{"formula": "CuAu-ordered GaP0.5As0.5", "sg": "P-4m2", "xc": "LDA", "Hill-averaged shear modulus GH [GPa]": 50.91, "E_VRH [GPa]": 126.4, "single-crystal elastic constant C11 [GPa]": 158.7, "single-crystal elastic constant C12 [GPa]": 28.33, "single-crystal elastic constant C13 [GPa]": 57.47}
{"formula": "NiPdPt2Ge4", "sg": "Pm", "xc": "PET-OMat-S (machine-learned potential)", "average volume per atom [Å³ per atom]": 16.1}
{"formula": "TiHf3CN3", "sg": "P4mm", "xc": "PBE", "average DOS within approximately ±0.2 eV of the Fermi level [states/eV per atom]": 0.326}
{"formula": "LuTaO4", "sg": "P-4m2", "case": "at 3 GPa", "xc": "PBE", "average volume per atom [Å³ per atom]": 11.1, "experimental value": "LuTaO4 (P2/c) at ambient pressure: volume 11.92 Å³/atom (diffraction)"}